HSE06 predicts that tetragonal silver gallium oxide (space group I-42d, tetragonal) has a theoretical smallest direct gap of 1.752 eV. In the lab, AgGaO2 (Pna21) shows a band gap of 2.19 eV (powder). WC gives hexagonal Ag5Sn (space group P-62m, hexagonal) a density of states within about 0.2 eV of the Fermi level of 0.320 states/eV per atom. OFR2 gives Si5CGe4 (space group R3m) a density of states within about 0.2 eV of the Fermi level of 0.059 states/eV per atom. HSE03 gives cubic Mg4LaY (space group F-43m, cubic) a density of states within about 0.2 eV of the Fermi level of 0.847 states/eV per atom. HSE06 gives monoclinic TiGeN2O (space group Cc, monoclinic) a hole mass (harmonic mean over directions) of 1.859 m_e, a shear modulus (Hill average) of 43.82 GPa, a Young's modulus (Hill average) of 114.8 GPa, a highest zone-centre vibration of the computed cell of 914.0 cm⁻¹, an energy of mixing from Ge2N2O and Ti2N2O in the Cmc21 structure of 30.35 meV/atom and a Poisson's ratio (Hill average) of 0.310. PET-OMAD-S (machine-learned potential) gives Ba3CaS4 (space group Cmmm) a bulk modulus of 49 GPa. SCAN gives trigonal InAl2NAs2 (space group P3m1, trigonal) (remark: doubtful: it includes the strain energy of another functional's geometry) a formation energy of -0.34 eV/atom. BEEF-vdW gives Ba2Rh2Si3Ge3 (space group C2) a density of states within about 0.4 eV of the Fermi level of 0.445 states/eV per atom and an energy of mixing from BaRhGe3 and BaRhSi3 in the I4mm structure of 3.967 meV/atom.